DFT results

Calculations on AlPd9V2 (P4/mmm) with r2SCAN yield a shear elastic modulus of 74.0 GPa, a Young modulus of 196 GPa, a lateral contraction ratio ν of 0.32, a density of 10.4 g/cm^3, a hydrostatic bulk modulus of 184 GPa and a universal anisotropy index A^U of 1.0.
With r2SCAN, we obtain for MnMgRb2H6 (P-3m1) a ⟨q_Bader⟩(Rb) of 0.80 e, a ⟨q_Bader⟩(Mg) of 1.63 e, a ⟨q_Bader⟩(Mn) of 0.62 e and a ⟨q_Bader⟩(H) of -0.64 e.
With r2SCAN, we obtain for Sn2Zn2BaO7 (I4/mmm) an effective mass of holes in the a–b plane of 1.1 m_e and a c-axis hole mass mh,c of 36 m_e.
Calculations on InHgBr (P4/nmm) with r2SCAN+rVV10 yield a hyperbolic bandwidth of 0.55 eV and a mean interband ε″ (800–2500 nm) of 3.0.
With HSE06, we obtain for CuBiNa2F8 (P-1) a computed Eg^dir of 1.51 eV, a computed SOC-corrected band gap of 1.29 eV and a computed minimum direct band gap with spin-orbit coupling of 1.47 eV.
With r2SCAN, we obtain for AuPdRh2Sc4 (R-3m) a real relative permittivity (n² − k²) at 633 nm of -6.1 and an absorptive part ε2 of the complex permittivity for 633 nm light of 8.6.
Calculations on Sc4CuC2Bi (P-6m2) with r2SCAN yield a net spin magnetisation including spin-orbit coupling of 0.74 μB per formula unit.
Calculations on TlRe2O2F6 (C2/m) with r2SCAN yield a density of states at the Fermi energy including spin-orbit interaction of 0.25 per eV per atom.
Calculations on ScMnKF6 (P-31c) with r2SCAN+U yield a mean atoms-in-molecules (AIM) basin volume for K of 20.9 Å^3, a mean atoms-in-molecules (AIM) basin volume for Mn of 10.3 Å^3, a mean atoms-in-molecules (AIM) basin volume for Sc of 8.2 Å^3 and a mean atoms-in-molecules (AIM) basin volume for F of 17.5 Å^3.
Calculations on UAg3Sr2S6 (C2/m) with r2SCAN shifted to the HSE06 gap yield a computed absorption threshold measured from the band-gap energy of 0.11 eV, a threshold energy for direct absorption of 10 per micrometer of 2.41 eV, a direct contribution to the absorption coefficient at 589 nm of 3.1 per μm and a maximum theoretical PV efficiency for a 0.5-micrometer-thick absorber (direct absorption only) of 20.8 %.
Calculations on Na3BN2 (P21/c) with r2SCAN yield a hole mass 7° off the c-axis of 2.9 m_e, a hole mass 7° off the bc-plane normal of 4.3 m_e and a hole mass along the b-axis of 6.0 m_e.
With r2SCAN, we obtain for Ca4LiB3N6 (Im-3m) a non-SOC r2SCAN band gap of 2.73 eV.
Calculations on AlTaB4 (Immm) with r2SCAN yield a free-carrier plasma frequency of 5.12 eV, an RMS Fermi velocity of 7.73 ×10⁵ m/s, a ρλ of 15.7 ×10⁻¹⁶ Ω m², a minimum unscreened plasma frequency of 4.96 eV, a highest plasma frequency ωp in any direction of 5.38 eV and a figure of merit ρλ along the optimal transport axis of 14.2 ×10⁻¹⁶ Ω m².
Calculations on CaAgMoCl6 (P-31c) with r2SCAN+U+rVV10 yield a magnetic polarization J of 0.16 T.
With r2SCAN, we obtain for SnAu5Ba6 (Immm) a density of states at the Fermi energy including spin-orbit interaction of 0.69 per eV per atom.
With r2SCAN+rVV10, we obtain for ZrSe2 (I4/m) a computed Eg^dir of 0.96 eV. In the lab, ZrSe2 (P-3m1) shows a smallest direct gap of 1.61 eV.